Within PET-MAD-S 1.6 (machine-learned potential), Ge2HgS2Te (P-3m1, no. 164) (at 3 GPa) is found to have a volume of 21.5 Å³/atom. Within PET-OMat-S (machine-learned potential), MnCu4Hg5 (P4/mmm) is found to have a volume of 17.0 Å³/atom. La2SbSe (Imma, no. 74) was studied in PET-OMat-S (machine-learned potential), where its volume equals 31.8 Å³/atom. HfZrFe7 (Cm) was studied in MACE-MPA-0 (machine-learned potential), where its volume equals 13.8 Å³/atom. ZrMo2O8 (P-3m1) (at 4.5 GPa) was studied in r2SCAN+rVV10, where its volume equals 12.7 Å³/atom. In experiments on ZrMo2O8 (C2/c) at ambient pressure, the volume is 13.00 Å³/atom (diffraction). Cd6Hg2S7Se (P3m1, no. 156) (+2% isotropic strain within the (11-20) plane) was studied in r²SCAN, where its volume equals 26.5 Å³/atom. Within GGA-PBEsol, intermetallic CoPt3Al2 (P4mm, no. 99) is found to have a volume of 13.6 Å³/atom. Pb4Se2Te3Zn (I4mm, no. 107) was studied in r²SCAN, where its volume equals 31.0 Å³/atom. Within GGA-PBEsol, Al3As3GaSb (P3m1, no. 156) is found to have a volume of 24.4 Å³/atom. Within GGA-PBEsol, Sr3RuFe2O9 (P-3m1) (-1% biaxial strain in the (11-20) plane) is found to have a volume of 11.2 Å³/atom. Within r²SCAN, the palladium mercury fluoride PdHgF6 (R-3, no. 148) is found to have a volume of 13.8 Å³/atom. TiAu3 (Pm-3m) was studied in r2SCAN+rVV10, where its volume equals 17.4 Å³/atom. Within PET-MAD-S 1.6+D3(BJ) (machine-learned potential), C2F2O4Xe (C2/m, no. 12) (at 3 GPa) is found to have a volume of 14.2 Å³/atom. Within SevenNet-l3i5 (machine-learned potential), intermetallic MoNi7 (P-6m2, no. 187) is found to have a volume of 11.3 Å³/atom. LiSbSe2 (R-3m, no. 166) was studied in GGA-PBEsol, where its volume equals 22.4 Å³/atom. Within optPBE-vdW, intermetallic Rh3Co2 (R-3m, no. 166) is found to have a volume of 13.1 Å³/atom. coesite (O2Si) (+1% isotropic strain within the (100) plane) was studied in Vashishta (force field), where its volume equals 12.0 Å³/atom. In the lab, unstrained O2Si (C2/c) shows a volume of 11.39 Å³/atom (diffraction). the manganese copper silicide MnCuSi (Cm, no. 8) was studied in SevenNet-l3i5 (machine-learned potential), where its volume equals 11.8 Å³/atom. Within PET-OMat-S (machine-learned potential), intermetallic Ag4Mg5Tl (P4/mmm, no. 123) (+1.5% isotropic strain within the (001) plane) is found to have a volume of 19.9 Å³/atom. Within vdW-DF-cx, K2NiF4-type Ca2GeO4 (I4/mmm, no. 139) (+1% axial strain in the [110] direction) is found to have a volume of 12.0 Å³/atom. In the lab, unstrained Ca2GeO4 (Pnma) shows a volume of 14.46 Å³/atom (295 K, diffraction). Rb2ZrClBr5 (I4mm) was studied in optB88-vdW, where its volume equals 32.8 Å³/atom. Within GGA-PBEsol, the magnesium cadmium zinc oxide MgCd2Zn2O5 (I-4m2, no. 119) is found to have a volume of 13.5 Å³/atom. Within MS1, L12 FePd3 (magnetic moments reversed on every other (111) plane) is found to have a volume of 14.2 Å³/atom. LuCr4Cu3O12 (Im-3) was studied in SevenNet-0 (machine-learned potential), where its volume equals 10.0 Å³/atom. Within MACE-MPA-0 (machine-learned potential), Y2ZrO3 (P-3m1) is found to have a volume of 13.8 Å³/atom. Within PET-OMat-S (machine-learned potential), La2Ag3Al (Fmmm) is found to have a volume of 24.5 Å³/atom. Within GGA-PBEsol, intermetallic Co2Pt2Ni3 (R-3m, no. 166) (-1.2% axial strain in the [1-100] direction) is found to have a volume of 12.0 Å³/atom. AgAsHfSi (P4/nmm, no. 129) was studied in GGA-PBEsol, where its volume equals 17.2 Å³/atom. Hf3S4SeTe (P3m1, no. 156) (-0.8% isotropic strain within the (0001) plane) was studied in r2SCAN+D3(BJ), where its volume equals 23.6 Å³/atom. intermetallic ZrNb3Mo3Al (R3, no. 146) was studied in r²SCAN, where its volume equals 17.2 Å³/atom. SrCuSeF (P4/nmm) was studied in HSE06, where its volume equals 18.5 Å³/atom. Experimentally, it has a volume of 18.25 Å³/atom (diffraction). Mg2C (Fm-3m) (-2.25% biaxial strain in the (001) plane) was studied in PET-MAD-S 1.6 (machine-learned potential), where its volume equals 12.8 Å³/atom.